compound; space group; functional; result; observed
beta-quartz silicon(IV) oxide; -; HSE; computed least direct gap 7.70 eV; SiO2 (P42/mnm): optical gap = 8.75 eV (single crystal, 290 K, optical absorption threshold)
MgTa; P2_1/m; r²SCAN; "density 8.30 g/cm³; energy above competing phases 91 meV/atom; cohesive energy 4.75 eV/atom; states at Fermi level 0.75 per eV per atom"; -